Calculated properties

Q: What does SCAN give for SiGe (Pmma, orthorhombic) (at 3 gigapascals)?
A: The lowest optical phonon at the zone centre (negative if imaginary) is 109.2 cm⁻¹.

Task: estimate the GFN1-xTB (tight binding) result for Ga4PN3 (P-43m).
Answer: bulk modulus 85 GPa

Q: What does r2SCAN meta-GGA give for ZrHfO4 (P-4m2, tetragonal)?
A: The energy of formation is -3.74 eV per atom.

Task: estimate the DFT (PBEsol) result for Al2PAs (R3m, rhombohedral).
Answer: energy of formation -0.50 eV per atom

Q: What does rev-vdW-DF2 give for MnNi2 (I4/mmm, tetragonal) (remark: not the ground state; doubtful)?
A: The largest spin moment on one atom is 0.652 μB.

Task: estimate the r2SCAN meta-GGA result for Fe4PtNi3 (P4/mmm, tetragonal).
Answer: density of states within about 0.2 eV of the Fermi level 0.584 states/eV per atom, spin polarisation near the Fermi level -48.89 % and largest spin moment on one atom 2.925 μB

Q: What does PBE+D3(BJ) give for AlAsO4 (P3221)?
A: The mean electron mass is 0.53 electron masses.

Q: What does HSE06 hybrid DFT give for a free-standing 2D crystal of MoTe2?
A: The calculated smallest direct gap is 1.706 eV.

Q: What does PET-OMat-S+D3(BJ) (machine-learned potential) give for Bi2OTe2 (P4/nmm)?
A: The volume is 27.8 Å³ per atom.

Task: estimate the DFT-LDA result for NdZn2Si2 (I4/mmm) (at 2 GPa).
Answer: calculated band gap 0.00 eV

Task: estimate the DFT (PBE) result for HfTiSiGe (Pm, monoclinic) (biaxially strained by -3% in the (001) plane).
Answer: density of states within about 0.2 eV of the Fermi level 0.357 states/eV per atom

Q: What does revPBE give for wurtzite GaAs (P63mc) (-2.25% uniaxial strain along [11-20])?
A: The energy relative to the unstrained cell is 4.109 meV/atom and the uniaxial stress, positive in tension is -2.278 GPa.

Q: What does DFT (PBEsol) give for CoTiF6 (Fm-3m, cubic) (remark: not the ground state)?
A: The volume is 14.3 Å³ per atom.

Task: estimate the DFT (PBE) result for Ta3S4 (P63/m, hexagonal).
Answer: energy of formation -0.99 eV per atom

Q: What does DFT-LDA give for Ru6GeAs (R-3m, rhombohedral)?
A: The density of states within about 0.2 eV of the Fermi level is 1.124 states/eV per atom.

Q: What does GFN1-xTB (tight binding) give for rock salt TiN (Fm-3m, cubic) (+1% [001] uniaxial strain)?
A: The volume is 9.2 Å³ per atom.
Experimentally, unstrained TiN (Fm-3m) has a volume of 9.51 Å³/atom (diffraction).

Q: What does PET-OMat-S (machine-learned potential) give for Fe6PtCo (P4/mmm, tetragonal)?
A: The shear modulus (Hill average) is 71.84 GPa, the Young's modulus (Hill average) is 188.2 GPa, the elastic constant C11 is 280.6 GPa, the elastic constant C12 is 68.49 GPa, the elastic constant C13 is 143.1 GPa and the elastic constant C33 is 217.8 GPa.

Q: What does DFT (PBEsol) give for cristobalite-like BPO4 (remark: without LO-TO splitting)?
A: The top optical phonon is 1098 cm⁻¹.

Task: estimate the DFT (PBEsol) result for Hf2Ni2GeSi3 (Pm, monoclinic).
Answer: density of states within about 0.2 eV of the Fermi level 0.505 states/eV per atom

Q: What does PBE+D4 give for cubic perovskite CsCdF3 (Pm-3m) (remark: doubtful)?
A: The hole mass (harmonic mean over directions) is 1.011 m_e.

Task: estimate the DFT (PBEsol) result for Pb2ZrSnO6 (P4mm, tetragonal) (-1.2% [001] uniaxial strain).
Answer: volume 14.0 Å³ per atom

Task: estimate the HSE06@PBE result for In3Al4P5As2 (Cm, monoclinic).
Answer: calculated smallest direct gap 1.856 eV

Task: estimate the DFT (PBE) result for CaCO3 (Pnma, orthorhombic) (biaxially strained by +2% in the (010) plane).
Answer: mean electron mass 1.40 electron masses

Task: estimate the DFT (PBEsol) result for Y2In3N5 (R-3m, rhombohedral) (using the Y2Sc3N5 cell parameters).
Answer: mean electron mass 0.18 electron masses